Cr2OSBr2 [Pmmn] (P = 1 GPa) was studied in PBE0, where its max. atomic spin moment m_s equals 2.783 μ_B.

CsK3S2 [P-4m2] was studied in optB88-vdW, where its harmonic mean of the directional hole effective masses equals 2.102 m0.

Within r²SCAN, Cs2HfF4Cl2 [C2/m] (remark: without LO-TO splitting) is found to have a highest optical phonon frequency at Γ of 572 cm-1.

Within r²SCAN, Sr2TaNbN2O4 [P4cc] is found to have an effective mass of electrons of 0.58 m0.

Within rVV10, C4N5S3 [P-1] is found to have a V/N of 13.6 Å³/atom. Experiment gives it a volume of 13.91 Å³/atom (293 K, diffraction).

Within r²SCAN, Ga2Al4P3Sb3 [P-4m2] is found to have a V/N of 24.6 Å³/atom.

CaSb2RuO6 [R3] (under uniaxial strain of -4.5% in the [0001] direction) was studied in SevenNet-0 (machine-learned potential), where its V/N equals 14.0 Å³/atom.

AgCd2InS4 [Cm] was studied in N12, where its formation energy equals -0.44 eV atom⁻¹.

Within HSE06, Na2TlInI4 [Imma] is found to have a mass per unit volume of 4.614 g/cm³, a ⟨d_NN⟩ of 3.343 Å, an a-axis length of 9.614 Å, a unit cell dimension b of 9.612 Å, a lattice constant c of 13.60 Å and an average nearest-neighbor distance at the 6-coordinate I site of 3.403 Å.

Within PBEsol, LiCu3ZrTe4 [P-43m] (+2.4% [001]/[110] shear strain) is found to have a median photon energy of the optical transitions of 3.670 eV, an energy relative to the unstrained structure of 0.647 meV per atom and a shear stress of 0.339 GPa.

Within r²SCAN, TaTiCo6 [Pmm2] (remark: doubtful) is found to have a V/N of 12.1 Å³/atom.

Within HSE06, Ge3Si [P2_1/m] ((001)-plane biaxial strain: +1%) is found to have a calculated E_g of 0.51 eV.

Ag7In [Fm-3m] was studied in SevenNet-0 (machine-learned potential), where its B_0 equals 86 GPa.

Bi2CN2O2 [P-3m1] was studied in mTASK, where its harmonic mean of the directional hole effective masses equals 0.996 m0 and its median photon energy of the optical transitions equals 6.852 eV.

InSe (indium(II) selenide) [I4/mmm] ((001)-plane biaxial strain: +1%) was studied in HSE06 (remark: doubtful), where its calculated E_g equals 0.29 eV. Measurements on unstrained InSe (phase not stated) find a band gap of 1.2 eV.

Pd3NiCu2 [P4/mmm] was studied in r²SCAN, where its net spin moment equals 0.24 μ_B/atom.